First-principles data

1. GeCu2O4 [C2/c], +2.4% uniaxial strain along [100], other dimensions held: DFT (PBEsol) (remark: without LO-TO splitting) highest optical phonon frequency at Γ 704 cm-1
2. GaBP2 [Cm]: DFT (PBEsol) Vickers hardness (empirical model) 13.01 GPa, polycrystalline longitudinal elastic wave velocity vl 7.776 km/s, isotropic aggregate VS 4.722 km/s, ΘD (elastic) 625.5 K
3. Pd3Si [Pm-3m], on the lattice of Ni3Si: HISS density of states within about 0.2 eV of the Fermi energy 0.141 states/eV per atom
4. Ni2In [Fd-3m]: SevenNet-l3i5 (machine-learned potential) ΔEf -0.09 eV/atom
5. Mg2Zn3Te5 [Imm2]: DFT (r2SCAN) mass density 4.793 g/cm^3, mean distance to the closest neighbouring atom 2.677 Å, lattice parameter along the a axis 4.412 Å, unit-cell parameter b 22.22 Å, unit cell dimension c 6.238 Å, mean Te-site bond distance (CN = 4) 2.710 Å
6. Ir2CoCuAl4 [C222]: TPSS density of states within about 0.2 eV of the Fermi energy 0.507 states/eV per atom, degree of spin polarisation around EF -56.66 %, largest single-site spin moment (m_max) 1.148 μ_B
7. CdZn2S3 [P3m1], at 1.5 GPa: hybrid DFT (HSE06) lattice parameter along the a axis 3.904 Å, unit cell dimension c 9.668 Å, mass density 4.416 g/cm^3, mean distance to the closest neighbouring atom 2.360 Å, mean S-site bond distance (CN = 4) 2.402 Å
8. SrMnCoAs2 [F222]: DFT (PBEsol) mass density 6.552 g/cm^3, mean distance to the closest neighbouring atom 2.498 Å, lattice parameter along the a axis 5.481 Å, unit-cell parameter b 5.488 Å, unit cell dimension c 11.84 Å, mean Co-site bond distance (CN = 4) 2.317 Å
9. Ba2Sn3PbO6 [P1]: hybrid DFT (HSE06) (remark: doubtful: it includes the strain energy of another functional's geometry) ΔH_mix relative to BaSn2O3 (C2/c) and BaPb2O3 (C2/c) -5.493 meV/atom
10. BaSrPb4Te6 [C2/m], -1.2% uniaxial strain along [010]: DFT (PBEsol) (remark: without LO-TO splitting) highest optical phonon frequency at Γ 146 cm-1
11. In3Ga2Al2P7 [R3m]: DFT (PBEsol) V/N 22.4 Å³ per atom
12. Ti2Pt2SiGe [P-4m2]: DFT-LDA V/N 16.6 Å³ per atom
13. Cu2HgO3 [R-3m]: DFT (PBEsol) ΔEf -0.41 eV/atom
14. Fr2KAsH2F4 [I4/mmm]: PET-MAD-S 1.6 (machine-learned potential) V/N 20.6 Å³ per atom
15. Ba2Y2Zn3Ag5 [P1]: r2SCAN+SOC density of states within about 0.4 eV of the Fermi energy 0.648 states/eV per atom
16. Tl3SO4F [P-43m], on the lattice of Cs3SO4F: hybrid DFT (HSE06) calculated direct band gap 3.949 eV
17. theta-Al2Cu [I4/mcm]: PET-OMAD-S (machine-learned potential) ΔEf -0.17 eV/atom; vs observed: formation enthalpy = -9.75 kcal/mol (298 K)
18. Na2CuNbS4 [I-42m]: PBEsol+U calculated energy gap 1.16 eV
19. CsIn5Bi2 [P3m1], on the lattice of CsNa5Bi2: DFT (PBEsol) (remark: without LO-TO splitting) highest optical phonon frequency at Γ 144 cm-1
20. zinc orthotitanate [Imma]: DFT (PBEsol) V/N 10.7 Å³ per atom; vs observed: Zn2TiO4 (P4322): volume = 10.81 Å³/atom (diffraction)
21. CsKIn2Pb2 [P4mm], +2.25% shear strain between [100] and [001]: DFT (PBEsol) lowest zone-center optical phonon frequency (negative if imaginary) 29.07 cm-1
22. NbTi2 [Fd-3m]: SevenNet-l3i5 (machine-learned potential) incompressibility 99 GPa
23. TiSi3C4 [Amm2], +0.75% uniaxial strain along [010]: GFN1-xTB (tight binding) elastic strain energy 0.497 meV/atom, tension-positive uniaxial stress 1.860 GPa
24. silver indium selenide [P3m1]: MACE-MPA-0 (machine-learned potential) elastic modulus C44 6.49 GPa, polycrystalline Poisson's ratio ν (Hill average) 0.402, polycrystalline longitudinal elastic wave velocity vl 3.103 km/s, isotropic aggregate VS 1.254 km/s, ΘD (elastic) 137.2 K; vs observed: AgInSe2 (I-42d): transverse speed of sound = 1.51 km/s (by ultrasonic resonance interference, on a polycrystal); AgInSe2 (chalcopyrite, I-42d): Debye temperature = 138 K (single crystal); AgInSe2 (tetragonal chalcopyrite, I-42d): longitudinal speed of sound = 3.296 km/s (ceramic, ultrasonic resonance interference)